trigonal HfZrN (space group P3m1), (11-20) face, 8.1 Å film by hybrid DFT (HSE06) -> theoretical bandgap energy 0.00 eV
cubic Mn4FeRh7Si4 (space group P-43m) by DFT (r2SCAN) (remark: doubtful: it includes the strain energy of another functional's geometry) -> ΔE_mix vs. Fm-3m MnFe2Si and Fm-3m MnRh2Si -25.07 meV atom⁻¹
Tl2CdGeSe4 (space group I-42m), neutral Tl vacancy, 32-atom cell, from the pure elements by DFT (r2SCAN) -> E_form 1.49 eV
triclinic Fe3Al2Si3 (space group P-1), Pd substitutional on Fe (8-fold site), 1 in 12 by MACE-MPA-0 (machine-learned potential) -> energy of substitution 0.26 eV
Sc2SbS (space group R3m), (11-20) surface, 7.4 Å film by hybrid DFT (HSE06) (remark: doubtful: it includes the strain energy of another functional's geometry) -> surface energy γ 0.92 J/m2
calcium titanate-type magnesium aluminium oxide by DFT (PBEsol) -> lattice parameter a 2.782 Å, lattice parameter b 9.192 Å, lattice parameter c 9.382 Å, mass per unit volume 3.938 g/cc, mean nearest-neighbour distance 1.904 Å, average nearest-neighbor distance around Mg (CN = 6) 2.139 Å [experimental value: a = 2.798, b = 9.253, c = 9.446 Å (single crystal, single-crystal X-ray diffraction, on the paper's own axes); MgAl2O4 (spinel, Fd-3m): density 3.58 g/cm³]
MgMn2Rh3 (space group P4/mmm) by DFT (PBEsol) -> vt (polycrystal) 2.883 km s⁻¹, Debye temperature ΘD from the average sound velocity 401.4 K
monoclinic PtNi6Zn2 (space group C2/m), (100) face, 7.6 Å film by vdW-DF -> density of states within about 0.2 eV of the Fermi energy 1.251 states/eV per atom, spin polarization P close to the Fermi level -66.11 %, largest local magnetic moment (spin contribution) 0.648 Bohr magnetons